First-principles data

1. In2PSb (R3m): DFT (PBEsol) lattice constant a 4.379 Å, lattice constant c 21.58 Å, density 5.316 g/cm³, mean distance to the nearest neighbour 2.619 Å
2. kotoite-type B2Mg3O6, (010) biaxial strain, ε = +1.5%: DFT (PBEsol) lattice constant a 4.570 Å, lattice constant b 5.333 Å, lattice constant c 8.552 Å, density 3.036 g/cm³, mean distance to the nearest neighbour 1.578 Å, shortest distance from Mg to its first shell of neighbours 2.065 Å [experimental value: B2Mg3O6 (Pnnm): a = 4.497, b = 5.398, c = 8.416 Å (diffraction, on the paper's own axes); unstrained B2Mg3O6 (kotoite, Pnnm): density = 3.09 g/cm³ (calculated from cell, X-ray)]
3. simple cubic elemental bismuth: DFT (PBEsol) lattice constant a 3.222 Å, density 10.37 g/cm³, mean distance to the nearest neighbour 3.222 Å [experimental value: Bi (α, R-3m): density = 9790 kg/m³ (293 K)]
4. hexagonal CeIr5 (No. 191): r2SCAN meta-GGA lattice constant a 5.261 Å, lattice constant c 4.337 Å, density 17.59 g/cm³, mean distance to the nearest neighbour 2.704 Å, shortest distance from Ir to its first shell of neighbours 2.630 Å, longest distance from Ir to its first shell of neighbours 2.648 Å [experimental value: a = 5.282, c = 4.328 Å (diffraction)]